DFT results

| crystal | space group | case | functional | average volume per atom [A^3/atom] | expt. |
|---|---|---|---|---|---|
| ordered Ge0.375Si0.625 | Amm2 | biaxially strained by +3% in the (001) plane | CHGNet 0.3.0 (machine-learned potential) | 22.0 | - |
| cubic LaAlO3 | Pm-3m | [001] axis strained uniaxially by +3% | DFT (PBE) | 11.2 | unstrained LaAlO3 (Pm-3m): volume = 11.08 Å³/atom (diffraction) |